Calculated properties

formula & symmetry & theory & result & measured \\
\hline
LaCu2 & P6/mmm & MS2 & unit-cell edge length a 4.273 Å; lattice parameter c 3.810 Å & a = 4.345, c = 3.819 Å (diffraction) \\
B2 ScRu & Pm-3m & HSE06+D3 & unit-cell edge length a 3.135 Å & a = 3.203 Å (experimental lattice constant quoted from earlier work) \\
Rb$_{2}$Zn$_{3}$(SeO$_{3}$)$_{4}$ & P2$_{1}$/c & r2SCAN+D4 & unit-cell edge length a 14.083 Å; lattice parameter b 6.999 Å; lattice parameter c 14.644 Å; beta 94.33 degrees & - \\
Rb$_{2}$CuVS$_{4}$ & Fddd & rVV10 & unit-cell edge length a 5.466 Å; lattice parameter b 13.260 Å; lattice parameter c 23.187 Å & a = 5.448, b = 13.31, c = 23.431 Å (293 K, diffraction, on the paper's own axes) \\
rutile FeF$_{2}$ & P4$_{2}$/mnm & r2SCAN0 & unit-cell edge length a 4.670 Å; lattice parameter c 3.295 Å & a = 4.697, c = 3.309 Å (rutile) \\
CaAlSiN$_{3}$ & Cc & B3LYP & unit-cell edge length a 9.882 Å; lattice parameter b 5.674 Å; lattice parameter c 5.063 Å; beta 90.07 degrees & - \\
CsYCdSe$_{3}$ & Cmcm & MS2 & unit-cell edge length a 4.259 Å; lattice parameter b 16.125 Å; lattice parameter c 11.093 Å & a = 4.239, b = 15.819, c = 11.064 Å (153 K, diffraction, on the paper's own axes) \\
InSb2S4Cl & C2/m & r2SCAN & unit-cell edge length a 20.290 Å; lattice parameter b 3.865 Å; lattice parameter c 11.783 Å; beta 119.02 degrees & a = 19.877, b = 3.852, c = 11.484 Å (293 K, X-ray diffraction, on the paper's own axes) \\